Calculated properties

InGaAl2Sb4 in Cm / LAK / calculated smallest direct gap: 1.022 eV
SnO in Pmn21, sheet, 1 layer / DFT (LDA) / calculated smallest direct gap: 2.803 eV [measured: bulk SnO (P4/nmm): smallest direct gap = 2.5 eV]
B4N3P(0 1 0) surface in Cm, 6.8 Å film / HSE06@PBE / calculated smallest direct gap: 2.938 eV
MgO in Fm-3m, (110) surface, 15.0 Å film / PBE0@PBE / calculated smallest direct gap: 4.396 eV [measured: bulk MgO (rock-salt, Fm-3m): band gap = 8.0 eV (approximate value)]
ordered Cd0.5Mg0.5Te(11-20) surface in P3m1, 7.0 Å film / DFT (r2SCAN) / calculated smallest direct gap: 2.557 eV
ordered Ge0.5Si0.5O2 in C2221 / DFT (LDA) / calculated smallest direct gap: 4.216 eV
BiTeCl in P63mc / DFT (LDA) / calculated smallest direct gap: 1.152 eV [measured: band gap = 0.7 eV (polar hexagonal layered, optical spectroscopy)]
Cu2O in Pn-3m / HSEsol / calculated smallest direct gap: 2.115 eV [measured: band gap = 2.1 eV (298 K)]
GaSb(1 1 0) surface, 17.3 Å film / DFT (LDA) / calculated smallest direct gap: 0.520 eV [measured: bulk GaSb (sphalerite, F-43m): band gap = 0.7 eV]
C in Fd-3m, (110) surface, 5.0 Å film, hydrogen-capped / HSE06@PBE / calculated smallest direct gap: 3.187 eV [measured: bulk C (diamond, Fd-3m): smallest direct gap = 7.4 eV (300 K)]
ZrSiC2 in P63mc / optB88-vdW / calculated smallest direct gap: 0.908 eV
ordered Ga0.5Al0.5N(0 1 0) surface in Pmc21, 10.9 Å film / DFT-PBE / calculated smallest direct gap: 2.443 eV
Sb2STe2 in R3m / PBE+D3 / calculated smallest direct gap: 0.476 eV
1T-HfSe2 in P-3m1 / DFT-PBEsol / calculated smallest direct gap: 1.344 eV [measured: smallest direct gap = 2.02 eV (1T, reflectivity)]
ZnK4P2(11-20) surface in R-3m, 11.3 Å film / DFT (LDA) / calculated smallest direct gap: 0.490 eV
InGaSSe in P-3m1 / HSEsol / calculated smallest direct gap: 1.385 eV
MoO3-II in P21/m, 2D form, 1 layer / vdW-DF-cx / calculated smallest direct gap: 2.451 eV [measured: MoO3 (orthorhombic alpha-MoO3, Pnma): smallest direct gap = 3.2 eV (nanostructure, diffuse reflectance spectroscopy)]
ordered Ga0.4Al0.6As, (100)-oriented film, about 8 Å thick ({110} on the underlying cubic axes), with Sb for the outermost As / PBE0@PBE / calculated smallest direct gap: 1.794 eV
Ge4SSeTe2 in Pm, sheet, 2 layers / rev-vdW-DF2 / calculated smallest direct gap: 0.387 eV
SnSi5 in P3m1, (11-20) surface, 6.0 Å film, hydrogen-capped / HSE06@PBE / calculated smallest direct gap: 2.108 eV
BeCl2 in P-3m1, 2D form, 1 layer / rev-vdW-DF2 / calculated smallest direct gap: 6.310 eV
KCsS in F-43m / PBE+D3(BJ) / calculated smallest direct gap: 2.700 eV
ordered In0.25Al0.75N(11-20) surface in P3m1, 8.0 Å film / HSE06@PBE / calculated smallest direct gap: 2.522 eV
ordered InSe0.5S0.5 in Cm / vdW-DF-cx / calculated smallest direct gap: 0.517 eV
AlZnScO4 in R3m / DFT (LDA) / calculated smallest direct gap: 2.590 eV
LiBC(11-20) surface in P63/mmc, 5.5 Å film / PBE0@PBE / calculated smallest direct gap: 1.990 eV
1T-HfS2 in P-3m1, sheet, 2 layers / HSE06@PBE / calculated smallest direct gap: 3.041 eV
SnGe2O6 in C2/c, (001) surface, 10.6 Å film / LAK / calculated smallest direct gap: 1.890 eV
AlIn2As2Sb(11-20) surface in P3m1, 4.3 Å film / DFT (r2SCAN) / calculated smallest direct gap: 1.912 eV
ordered Hg0.5Zn0.5Se(11-20) surface in P3m1, 8.3 Å film / hybrid DFT (HSE06) / calculated smallest direct gap: 2.118 eV
rutile-type MgF2 / HSE06@PBE / calculated smallest direct gap: 9.106 eV [measured: optical gap = 11.8 eV (single crystal)]
AlScCTe in R3m / DFT-PBE / calculated smallest direct gap: 0.835 eV